Calculations on Pb2SnCdSe4 (Pm, monoclinic) with r2SCAN meta-GGA yield a mean electron mass of 0.44 m_e.
With HSE06 hybrid DFT, we obtain for CaZr2Ag2 (I4/mmm, tetragonal) a volume of 24 Å³/atom.
Calculations on ilmenite-type NaMnCl3 (+1.5% biaxial strain in the (11-20) plane) with optB86b-vdW yield a largest spin moment on one atom of 4.440 μB.
Calculations on Au2InSn2Sb (P-4m2, tetragonal) with PET-OMAD-S (machine-learned potential) yield a volume of 25 Å³/atom.
Calculations on Ga5P4Sb (Imm2) with DFT (PBEsol) (remark: without LO-TO splitting) yield a top optical phonon of 375 cm-1.
Calculations on 6H-Ba3SrTa2O9 with r2SCAN meta-GGA yield a volume of 17 Å³/atom. Experimentally, it has a volume of 16.35 Å³/atom (diffraction).
With r2SCAN meta-GGA, we obtain for LuInO2F2 (Pc, monoclinic) a mean distance from In to its 7 nearest neighbours of 2.227 Å and a mean distance from Lu to its 7 nearest neighbours of 2.246 Å.
With DFT (PBEsol), we obtain for W3Nb (Cmcm, orthorhombic) a phonon-limited resistivity at 300 K of 4 μΩ cm.
With r2SCAN+D3(BJ), we obtain for Ga2SeS (P2/m, monoclinic) an energy of formation of -0.8 eV/atom.
With HSE06 hybrid DFT, we obtain for K2Ga2GeO6 (C2/m, monoclinic) (at 9 GPa) a lowest optical phonon at the zone centre (negative if imaginary) of 120.5 cm⁻¹.
With r2SCAN meta-GGA, we obtain for RhPt2Zn (Cmmm, orthorhombic) (-1.5% biaxial strain in the (001) plane) a density of states within about 0.2 eV of the Fermi level of 0.743 states/eV per atom, a mean Fermi velocity of 5.265 10⁵ m/s and a mean in-plane stress, positive in tension of -6.628 GPa.
Calculations on SbSeH (P-1, triclinic) with r2SCAN+rVV10 yield a density of states within about 0.2 eV of the Fermi level of 0.261 states/eV per atom.